DFT results

- α-LiAlO$_2$, at 3 gigapascals: GGA-PBEsol lattice constant a 2.791 Å, lattice constant c 14.06 Å, density 3.463 g/cm³, mean distance to the nearest neighbour 1.952 Å, shortest distance from O to its first shell of neighbours 1.909 Å, longest distance from O to its first shell of neighbours 2.082 Å [measured: LiAlO2 (α, R-3m) at ambient pressure: a = 2.799, c = 14.18 Å, density = 3.41 g/cm³]
- tetragonal Sn$_2$GeSi [P$\bar{4}$m2, tetragonal]: r²SCAN lattice constant a 4.294 Å, lattice constant c 6.061 Å, density 5.026 g/cm³, mean distance to the nearest neighbour 2.620 Å, shortest distance from Si to its first shell of neighbours 2.613 Å, longest distance from Si to its first shell of neighbours 2.613 Å
- alpha-Sn [Fd-3m], at 2 GPa: GGA-PBEsol lattice constant a 6.445 Å, density 5.890 g/cm³, mean distance to the nearest neighbour 2.791 Å, shortest distance from Sn to its first shell of neighbours 2.791 Å, longest distance from Sn to its first shell of neighbours 2.791 Å, change in volume -4.260 % [measured: Sn (Fd-3m) at ambient pressure: a = 6.49 Å (293 K, semiconducting tin); Sn (α (gray), Fd-3m) at ambient pressure: density = 5.77 g/cm³ (293 K)]
- trigonal CaGaSiH [P3m1, trigonal], +1.5% biaxial strain parallel to (0001): GGA-PBEsol lattice constant a 4.114 Å, lattice constant c 4.569 Å, density 3.444 g/cm³, shortest distance from Ca to its first shell of neighbours 2.392 Å, longest distance from Ca to its first shell of neighbours 2.392 Å [measured: unstrained CaGaSiH (P3m1): a = 4.091, c = 4.763 Å (diffraction)]
- SiGe [Pmma], -1.5% biaxial strain in the (001) plane: r²SCAN lattice constant a 3.862 Å, lattice constant b 3.867 Å, lattice constant c 5.603 Å, density 3.997 g/cm³, mean distance to the nearest neighbour 2.369 Å, shortest distance from Si to its first shell of neighbours 2.353 Å
- cubic CaAu$_5$ [F$\bar{4}$3m, cubic]: r²SCAN lattice constant a 7.794 Å, density 14.38 g/cm³, mean distance to the nearest neighbour 2.910 Å [measured: a = 7.747 Å (powder)]
- cooperite (PtS), uniaxially strained by -0.5% along [001]: GGA-PBEsol lattice constant a 3.479 Å, lattice constant c 6.036 Å, density 10.32 g/cm³, mean distance to the nearest neighbour 2.303 Å, shortest distance from S to its first shell of neighbours 2.303 Å, longest distance from S to its first shell of neighbours 2.303 Å [measured: unstrained PtS (cooperite, P42/mmc): a = 3.47, c = 6.11 Å (298 K, X-ray diffraction), density = 10.292 g/cm³ (from unit cell)]
- zinc-blende CdSe [F-43m]: GGA-PBEsol lattice constant a 6.090 Å, density 5.627 g/cm³, mean distance to the nearest neighbour 2.637 Å, mean distance from Se to its 4 nearest neighbours 2.637 Å [measured: a = 6.05 Å (β (cubic)), density = 5.655 g/cm³ (zincblende, 300 K)]
- AlB2-type NbB$_2$, at 6 gigapascals: GGA-PBEsol lattice constant a 3.078 Å, lattice constant c 3.263 Å, density 7.103 g/cm³, mean distance to the nearest neighbour 1.989 Å, shortest distance from B to its first shell of neighbours 1.777 Å, longest distance from B to its first shell of neighbours 1.777 Å [measured: NbB2 (AlB2 type (C32), P6/mmm) at ambient pressure: a = 3.089, c = 3.303 Å (ideal composition, X-ray diffraction); NbB2 (hexagonal, P6/mmm) at ambient pressure: density = 6.97 g/cm³]
- Ti2AlC MAX phase [P63/mmc], +1% biaxial strain in the (0001) plane: GGA-PBEsol lattice constant a 3.068 Å, lattice constant c 13.57 Å, density 4.045 g/cm³, mean distance to the nearest neighbour 2.294 Å, shortest distance from Ti to its first shell of neighbours 2.100 Å, longest distance from Ti to its first shell of neighbours 2.100 Å [measured: unstrained Ti2AlC (211 MAX phase, P63/mmc): density = 4.1 g/cm³; unstrained Ti2AlC (P63/mmc): a = 3.058, c = 13.649 Å (polycrystal)]
- ScCuS2 [P3m1], +1.6% uniaxial strain along [0001]: GGA-PBEsol lattice constant a 3.687 Å, lattice constant c 6.012 Å, density 4.051 g/cm³, mean distance to the nearest neighbour 2.333 Å, shortest distance from S to its first shell of neighbours 2.259 Å, longest distance from S to its first shell of neighbours 2.531 Å [measured: unstrained ScCuS2 (P3m1): a = 3.733, c = 6.098 Å (diffraction)]
- β-LiAl [Fd-3m], +3% uniaxial strain along [111]: GGA-PBEsol lattice constant a 6.371 Å, density 1.744 g/cm³, mean distance to the nearest neighbour 2.737 Å, shortest distance from Li to its first shell of neighbours 2.735 Å, longest distance from Li to its first shell of neighbours 2.830 Å, mean transverse strain -0.296 % [measured: unstrained LiAl (δ, cubic, Fd-3m): density = 1.725 g/cm³; unstrained LiAl (Fd-3m): a = 6.36 Å]
- tetragonal SrCu$_2$As$_2$ [I4/mmm, tetragonal]: r²SCAN lattice constant a 4.188 Å, lattice constant c 10.84 Å, density 6.369 g/cm³, mean distance to the nearest neighbour 2.628 Å [measured: a = 4.272, c = 10.2 Å (ThCr2Si2-type tetragonal, 300 K, powder XRD)]
- wurtzite ZnO [P63mc], -1% uniaxial strain along [0001]: GGA-PBEsol lattice constant a 3.249 Å, lattice constant c 5.173 Å, density 5.716 g/cm³, mean distance to the nearest neighbour 1.972 Å, shortest distance from Zn to its first shell of neighbours 1.972 Å, longest distance from Zn to its first shell of neighbours 1.979 Å [measured: unstrained ZnO (wurtzite, P63mc): a = 3.249, c = 5.207 Å (298 K, natural zincite); unstrained ZnO (zincite, P63mc): density = 5.675 g/cm³ (at STP)]
- antifluorite Na$_2$S, at 6 gigapascals: GGA-PBEsol lattice constant a 6.197 Å, density 2.178 g/cm³, mean distance to the nearest neighbour 2.683 Å, shortest distance from S to its first shell of neighbours 2.683 Å, longest distance from S to its first shell of neighbours 2.683 Å, change in volume -13.71 % [measured: Na2S (Fm-3m) at ambient pressure: density = 1.86 g/cm³ (298 K); Na2S (anti-fluorite, Fm-3m) at ambient pressure: a = 6.537 Å (298 K)]
- trigonal SrGaSnH [P3m1, trigonal], uniaxially strained by +4.5% along [0001]: r²SCAN lattice constant a 4.426 Å, lattice constant c 5.396 Å, density 5.025 g/cm³, mean distance to the nearest neighbour 2.184 Å, shortest distance from Sr to its first shell of neighbours 2.589 Å, longest distance from Sr to its first shell of neighbours 2.589 Å [measured: unstrained SrGaSnH (P3m1): a = 4.483, c = 5.191 Å (diffraction)]
- tetragonal CdHgS$_2$ [P$\bar{4}$m2, tetragonal]: GGA-PBEsol lattice constant a 4.151 Å, lattice constant c 5.841 Å, density 6.223 g/cm³, mean distance to the nearest neighbour 2.532 Å
- cubic WRu$_2$Al [Fm$\bar{3}$m, cubic]: GGA-PBEsol lattice constant a 6.071 Å, density 12.26 g/cm³, mean distance to the nearest neighbour 2.629 Å
- cubic CdTe, at 4.5 gigapascals: r²SCAN lattice constant a 6.365 Å, density 6.183 g/cm³, mean distance to the nearest neighbour 2.756 Å, shortest distance from Te to its first shell of neighbours 2.756 Å, longest distance from Te to its first shell of neighbours 2.756 Å, change in volume -8.579 % [measured: CdTe (cubic, F-43m) at ambient pressure: density = 5.86 g/cm³; CdTe (sphalerite, F-43m) at ambient pressure: a = 6.477 Å (298 K)]
- zincblende GaAs [F$\bar{4}$3m, cubic], at 1 gigapascals: GGA-PBEsol lattice constant a 5.635 Å, density 5.369 g/cm³, mean distance to the nearest neighbour 2.440 Å, shortest distance from As to its first shell of neighbours 2.440 Å, longest distance from As to its first shell of neighbours 2.440 Å, change in volume -1.357 % [measured: GaAs (F-43m) at ambient pressure: density = 5.32 g/cm³ (semi-insulating); GaAs (zincblende, F-43m) at ambient pressure: a = 5.653 Å (300 K)]
- cristobalite-like BPO$_4$, +1.5% biaxial strain parallel to (001): r²SCAN lattice constant a 4.419 Å, lattice constant c 6.606 Å, density 2.723 g/cm³, mean distance to the nearest neighbour 1.475 Å, shortest distance from O to its first shell of neighbours 1.465 Å, strain normal to the (001) plane -0.831 % [measured: BPO4 (tetragonal, I-4): density = 2.804 g/cm³ (X-ray density, grown by chemical transport); unstrained BPO4 (tetragonal, ordered low-cristobalite superstructure, I-4): a = 4.34, c = 6.65 Å (293 K, powder X-ray diffraction with LaB6 standard)]
- tetragonal HfSiC$_2$ [P$\bar{4}$m2, tetragonal]: r²SCAN lattice constant a 3.299 Å, lattice constant c 4.794 Å, density 7.338 g/cm³, mean distance to the nearest neighbour 1.996 Å, shortest distance from Si to its first shell of neighbours 1.949 Å, longest distance from Si to its first shell of neighbours 1.949 Å
- HfRuNiSi2 [I-4m2]: GGA-PBEsol lattice constant a 3.786 Å, lattice constant c 9.851 Å, density 9.279 g/cm³, mean distance to the nearest neighbour 2.423 Å
- α-CsCl [Pm-3m]: GGA-PBEsol lattice constant a 4.071 Å, density 4.143 g/cm³, mean distance to the nearest neighbour 3.526 Å, shortest distance from Cl to its first shell of neighbours 3.526 Å, longest distance from Cl to its first shell of neighbours 3.526 Å [measured: a = 4.11 Å (CsCl type, 298 K), density = 3.99 g/cm³ (cubic)]